First-principles data

LuLiK2F6 (Fm-3m) by r2SCAN+rVV10 => atomic volume 14.0 Å³ per atom
Ta4IrB4 (C2/m) by PBE => atomic volume 11.7 Å³ per atom
Mg3TeSeS (Cc) by r2SCAN => electronic dielectric permittivity εel (r2SCAN meta-GGA) 4.43
TcNbO4 (Pc) by r2SCAN => magnetic moment per atom 0.00 μB per atom
Nb2Sc3Li3C4 (P-3m1) by PBEsol => E_f -0.48 eV per atom
ScMgS2 (P-3m1) by r2SCAN => magnetic moment per atom 0.00 μB per atom
ZnPt2Ca2 (Immm) by r2SCAN => density ρ 8.53 g/cm³, decomposition energy (negative if stable) -29 meV atom⁻¹, E_coh 4.35 eV per atom, total DOS at the Fermi energy 0.40 per eV per atom
Ga4TlAsP4 (R3m) by r2SCAN+rVV10 => magnetic moment per atom 0.00 μB per atom
chalcopyrite-type NaPN2 by HSE06 => theoretical VBM–CBM gap 6.16 eV
PdTl2I4Br2 (P21/c) by r2SCAN+rVV10 => atomic volume 34.2 Å³ per atom
Al3NiSc2 (P63/mmc) by r2SCAN => density ρ 3.82 g/cm³, decomposition energy (negative if stable) 11 meV atom⁻¹, E_coh 4.52 eV per atom
GaPO4 (I-4) by DD-r2SCANH with spin-orbit coupling => theoretical VBM–CBM gap 9.64 eV [expt.: GaPO4 (P3121): band gap = 7.1 eV]
RhNa3H4 (I4/mmm) by r2SCAN => density ρ 3.07 g/cm³, decomposition energy (negative if stable) 21 meV atom⁻¹, E_coh 2.58 eV per atom
CaBaSb (P-62m) by r2SCAN+rVV10 => magnetic moment per atom 0.33 μB per atom
NbSe2I2 (C2/m) by r2SCAN+rVV10 => density ρ 5.54 g/cm³, decomposition energy (negative if stable) -27 meV atom⁻¹, E_coh 3.69 eV per atom
TlNaCs2Br6 (Fm-3m) by r2SCAN+rVV10 => density ρ 4.65 g/cm³, decomposition energy (negative if stable) 9 meV atom⁻¹, E_coh 2.86 eV per atom